DFT results

r2SCAN0 gives Al3P2N (P-4m2, #115) a computed minimum vertical band gap of 3.569 eV.

r2SCAN+D3(BJ)-ATM predicts that CuRb2Cs3Sb2 (R-3m, #166) has a computed band gap of 1.53 eV.

vdW-DF3-opt1 predicts that Al2RhRu3Ti2 (I-4m2, #119) has a mean density of states in a window of roughly ±0.2 eV centred on E_F of 0.480 states/eV per atom.

DFT (r2SCAN) predicts that Pd9InSb2 (P-3m1) (+2.25% shear strain between [0001] and [1-100]) has a computed band gap of 0.00 eV.

LDA (VWN) gives Ru2VTiSi4 (P4/mmm, #123) (on the lattice of TiVNi2Si4) a net magnetic moment μ of 0.06 μB/atom.

DFT (r2SCAN) predicts that LiRh2Si2 (P4/mbm, #127) has an average volume per atom of 13.4 Å³/atom.

DFT (r2SCAN) gives In2ScYN4 (Pmm2, #25) (remark: doubtful) a hole effective mass m_h* harmonically averaged over directions of 0.662 m₀.

MS0 gives MoP2 (C2/m, #12) a mean density of states in a window of roughly ±0.2 eV centred on E_F of 0.193 states/eV per atom.

MACE-MPA-0 (machine-learned potential) predicts that Al2In4P3Sb3 (P3m1, #156) (-0.8% uniaxial strain along [11-20]) (remark: without LO-TO splitting) has a maximum zone-center phonon frequency (no LO-TO splitting) of 399 1/cm.

DFT (r2SCAN) gives cubic Hf3N4 an a-axis length of 6.708 Å, a density of 13.02 g cm⁻³ and a nearest-neighbor distance averaged over all atoms of 2.194 Å. In the lab, it shows a = 6.702 Å (powder) and a density of 13.06 g/cm³ (cubic (c-Hf3N4)).

DFT (r2SCAN) predicts that Zr4GaN3 (Pm-3m) has a mean density of states in a window of roughly ±0.2 eV centred on E_F of 0.359 states/eV per atom.

hybrid DFT (HSE06) gives Ti2WB6 (R-3m) an average volume per atom of 8.4 Å³/atom.

DFT (r2SCAN) gives ordered PbS0.8Se0.2 (C2/m, #12) (remark: without LO-TO splitting) a maximum zone-center phonon frequency (no LO-TO splitting) of 217 1/cm.

rVV10 predicts that AsSCl (P21/m) has an average volume per atom of 23.7 Å³/atom.

PET-OMat-S (machine-learned potential) gives Al2Mg6N (Fm-3m, #225) an enthalpy of formation of -0.17 eV/atom.

DFT (r2SCAN) predicts that ordered K0.5Na0.5ZnAs (P-3m1, #164) has a m_e* of 0.09 m₀.

MACE-MPA-0 (machine-learned potential) gives VCaSb2 (R3m, #160) (remark: doubtful: it relaxed to a cell whose proportions differ from the given one's by over 8%) an enthalpy of formation of -0.34 eV/atom.

GAM predicts that ordered ZnS0.6Te0.4 (R3m, #160) has a hole effective mass m_h* harmonically averaged over directions of 0.270 m₀.

DFT (r2SCAN) predicts that W2B (I4/mcm, #140) has an a-axis length of 5.562 Å, a c-axis length of 4.757 Å, a density of 17.09 g cm⁻³, a nearest-neighbor distance averaged over all atoms of 2.381 Å, a shortest W–neighbor distance in the first coordination shell of 2.383 Å and a longest W–neighbour distance in the first coordination sphere of 3.038 Å. Measurements on it find a = 5.564, c = 4.74 Å (γ, tetragonal) and a density of 17.09 g/cm³ (tetragonal, theoretical density).

TPSS predicts that ordered HgSe0.5Te0.5 (Pmn21, #31) has an enthalpy of formation of -0.15 eV/atom.

SCAN+rVV10 gives AlLiSe2 (P-3m1, #164) a m_e* of 0.36 m₀.

MS1 gives rock-salt InTe a mean density of states in a window of roughly ±0.2 eV centred on E_F of 0.455 states/eV per atom and a mean Fermi velocity ⟨v_F⟩ of 10.24 10⁵ m/s.

r2SCAN+D3(BJ) predicts that GaInTe2S (Cm, #8) has a density of 5.428 g cm⁻³, a nearest-neighbor distance averaged over all atoms of 2.538 Å, an a-axis length of 21.03 Å, a b-axis lattice constant of 4.079 Å, a c-axis length of 6.768 Å and a conventional unit cell angle β of 96.11 degrees.

DFT (LDA) gives SnHgAgCuS4 (I-4, #82) (+2.25% biaxial strain in the (001) plane) an elastic strain energy of 4.094 meV/atom and an average in-plane stress (tensile positive) of 1.339 GPa.